Calculated properties

| formula | symmetry | system | functional | remark | result | observed |
|---|---|---|---|---|---|---|
| orthorhombic ZnCdGeO4 | Imma, no. 74 | +1.5% (010) biaxial strain | MACE-MPA-0 (machine-learned potential) | - | strain energy 3.910 meV per atom; average in-plane stress (σxx + σyy)/2 (tensile > 0) 3.430 GPa | - |
| monoclinic MnInSr3O6 | C2/c, no. 15 | - | PBE+U | - | cell parameter a 9.214 angstrom; cell parameter along the b axis 9.820 angstrom; unit-cell edge length c 7.033 angstrom; conventional unit cell angle β 92.10 degrees | - |
| orthorhombic ordered Mg0.75Hg0.25Se0.5Te0.5 | Pmmm, no. 47 | - | DFT (r2SCAN) | - | density ρ 5.845 g/cm³; average nearest-neighbour interatomic distance 2.840 angstrom; cell parameter a 4.129 angstrom; cell parameter along the b axis 5.697 angstrom; unit-cell edge length c 8.293 angstrom; avg. NN distance at the Hg site (6 neighbors) 2.970 angstrom | - |
| GeSiO4 | F-43m | - | DFT (r2SCAN) | - | mean atomic volume 18.7 Å³/atom | - |
| rutile GeO2 | - | - | rigid-ion Morse (force field) | - | B0 282 GPa | bulk modulus = 259 GPa (single crystal, ultrasonics) |
| tetragonal CoP2O4 | P4_2/mbc, no. 135 | - | DFT (r2SCAN) | - | maximum spin magnetic moment on a single atom 2.680 μ_B | - |
| alpha-Fe | - | - | DFT (PBE) | - | magnetic moment per atom 2.20 Bohr magnetons per atom | saturation moment per atom = 2.2 μB (bulk) |
| tetragonal SnBa2Te4 | I4/mmm, no. 139 | - | MACE-MPA-0 (machine-learned potential) | without LO-TO splitting | maximum zone-center phonon frequency (no LO-TO splitting) 137 cm-1 | - |
| tetragonal PbZnO2 | P4mm, no. 99 | - | rev-vdW-DF2 | - | mean atomic volume 16.4 Å³/atom | - |
| trigonal Ge2VSbTe5 | P3m1, no. 156 | +0.8% (0001) biaxial strain | DFT (r2SCAN) | - | density of states N(E) averaged over approximately EF ± 0.2 eV 0.394 states/eV per atom; DOS spin polarization near EF 84.05 %; maximum spin magnetic moment on a single atom 2.328 μ_B | - |
| monoclinic ordered Hf0.75Zr0.25S1.5Se0.5 | Cm, no. 8 | +1.2% (100) biaxial strain | PBE+D3(BJ) | - | strain energy 2.744 meV per atom; average in-plane stress (σxx + σyy)/2 (tensile > 0) 1.762 GPa | - |
| trigonal ordered Cd0.75Hg0.25S0.75Se0.25 | P3m1, no. 156 | - | PET-OMat-S (machine-learned potential) | - | elastic stiffness constant C44 14.93 GPa; Poisson's ratio from the Hill-averaged bulk and shear moduli 0.351; longitudinal sound speed in the polycrystalline material 3.651 km s⁻¹; transverse acoustic velocity vT in polycrystalline form 1.748 km s⁻¹; Debye temperature ΘD from the average sound velocity 194.4 K | - |
| cubic TiBaO3 | Pm-3m, no. 221 | - | PBE+U | - | theoretical Eg 2.02 eV | band gap = 3.41 eV (thermal gap from high-temperature equilibrium conductivity (above 600 C), conductivity minimum vs PO2) |
| trigonal WNb4Ta3C4 | P3m1, no. 156 | - | DFT (r2SCAN) | - | density of states N(E) averaged over approximately EF ± 0.4 eV 0.342 states/eV per atom | - |
| tetragonal Cu3Ag2Pt | P4mm, no. 99 | - | DFT (LDA) | - | mean atomic volume 13.3 Å³/atom | - |
| orthorhombic PtCo2Fe3 | Cmmm, no. 65 | - | DFT (PBE) | - | formation energy -0.06 eV/atom | - |
| SnCdSeTe | Pm | - | rVV10 | - | avg. NN distance at the Cd site (3 neighbors) 2.894 angstrom | - |
| cubic Zr5SnN8 | F-43m, no. 216 | - | DFT (PBEsol) | doubtful: it includes the strain energy of another functional's geometry | formation energy -1.37 eV/atom | - |
| CuPt-ordered GaP0.5As0.5 | - | - | WC | - | mean atomic volume 21.8 Å³/atom | - |
| orthorhombic ordered LaCl1.5I1.5 | Amm2, no. 38 | [100] axis strained uniaxially by -1.5% | HSEsol | - | theoretical Eg 2.67 eV | - |
| TiMnO3-I | - | - | DFT (PBE) | - | theoretical Eg 1.17 eV | - |
| wurtzite AlSb | P63mc | -2.4% biaxial strain in the (11-20) plane | HSE06@PBE | - | theoretical minimum direct energy gap 1.265 eV | unstrained AlSb (zincblende, F-43m): smallest direct gap = 2.3 eV (0 K, at zone centre) |
| tetragonal InSc2YN4 | I4/mmm, no. 139 | [100] axis strained uniaxially by +2.25% | optB88-vdW | - | theoretical Eg 0.65 eV | - |
| orthorhombic PtPd2Fe | Pmmm, no. 47 | [010] axis strained uniaxially by -0.8% | EAM (force field) | - | mean atomic volume 13.8 Å³/atom | - |